Simulation summary

crystal; space group; system; theory; remark; cell volume per atom [Å3/atom]; observed
ordered MgSe0.75Te0.25; P3m1, #156; +1.6% uniaxial strain along [1-100]; PBEsol; -; 28; -
sphalerite-type cadmium(II) telluride; -; at 2 GPa; SevenNet-l3i5 (machine-learned potential); -; 35; CdTe (F-43m) at ambient pressure: volume 34.01 Å³/atom (diffraction)
Ga5AlAs6; Cm, #8; +1.6% uniaxial strain along [001]; GFN1-xTB (tight binding); -; 24; -
CdMgTe2; P3m1; at 1.5 GPa; PBEsol; -; 32; -
Mg3PAs; Pmm2, #25; +3% biaxial strain in the (001) plane; PBE+D3; -; 24; -
HfVGeO6; P3m1, #156; at 10 GPa; CHGNet 0.3.0 (machine-learned potential); -; 10; -
ordered Hg0.5Zn0.5Se0.5Te0.5; R3m, #160; -; PBEsol; -; 28; -
zinc-blende SiGe; F-43m; -1% uniaxial strain along [111]; PBEsol; -; 21; -
ordered InAl0.5Ga0.5S3; P1, #1; -; MACE-MPA-0 (machine-learned potential); -; 25; -
ordered NiGe0.5Si0.5; Pmn2_1, #31; -; PBE; -; 13; -
LaNi2P2; I4/mmm, #139; -2% uniaxial strain along [110]; SCAN; doubtful: it relaxed to a cell whose proportions differ from the given one's by over 8%; 16; unstrained LaNi2P2 (I4/mmm): volume 15.47 Å³/atom (diffraction)
ordered In0.5Ga0.5Se0.5Te0.5; P3m1, #156; -; PET-OMat-S+D3(BJ) (machine-learned potential); -; 30; -
InNbC2; P6_3mc, #186; +2.4% biaxial strain in the (11-20) plane; PET-OMat-S (machine-learned potential); -; 16; -
Zn6SeSTe4; P3, #143; -; Stillinger-Weber (force field); -; 26; -
BaMnZn2; P4/mmm; spins ferromagnetic; PBEsol; -; 20; -
ordered Ta1.5Nb1.5In; Pmm2, #25; -; MACE-MPA-0 (machine-learned potential); -; 19; -
Sr2ZrTiO6; Amm2; started as Cm; PBEsol; -; 13; -
FeNiB2; Amm2, #38; +1% uniaxial strain along [010]; PBEsol; -; 8; -
Na4SSe; P4/mmm; -2% biaxial strain in the (001) plane; PET-MAD-S 1.6 (machine-learned potential); -; 24; -
rubidium graphite; P6/mmm, #191; -1.5% biaxial strain in the (0001) plane; PBE; -; 14; -
Ti6CN5; P2/m, #10; +2.4% biaxial strain in the (001) plane; GFN1-xTB (tight binding); -; 10; -
Ba2LaCu2InO7; Pmm2, #25; -; PBEsol; -; 15; -
SrNiO2; Pnma, #62; -; PET-OMat-S (machine-learned potential); -; 13; SrNiO2 (Cmcm): volume 14.34 Å³/atom (diffraction)
AlNbCSi; R3m, #160; -; SevenNet-l3i5 (machine-learned potential); doubtful: it relaxed to a cell whose proportions differ from the given one's by over 8%; 13; -